Co₂O(AsO₄) in C2/c by r2SCAN+U -> max. atomic moment 2.92 Bohr magnetons, Js 0.00 T, energy advantage of parallel spin alignment over the best alternative arrangement -103.6 meV per magnetic atom
Sr2AlOsO6 in Fm-3m by DFT-HSE06 -> ρ_calc 7.10 g cm⁻³
NaNbSe₂ in P6₃/mmc by DFT-PBE -> volume 20.8 Å3/atom [expt.: volume = 20.10 Å³/atom (diffraction)]
Ta₂GaC in R3m by DFT-r2SCAN -> formation energy per atom -0.58 eV/atom
NaIn4Br5 in Cmcm by DFT-HSE06 -> computed electronic band gap 1.11 eV
PbMnO3 in Fd-3m by DFT-HSE06 -> computed electronic band gap 0.00 eV
Zn₂GeSe₄ in I-4 by HSEsol -> magnetic moment 0.00 μ_B/atom
rhombohedral perovskite caesium germanium iodide by HISS -> computed HISS band gap 1.26 eV, computed smallest vertical gap relative to the band gap Eg, both from HISS 0.00 eV [expt.: band gap = 1.6 eV]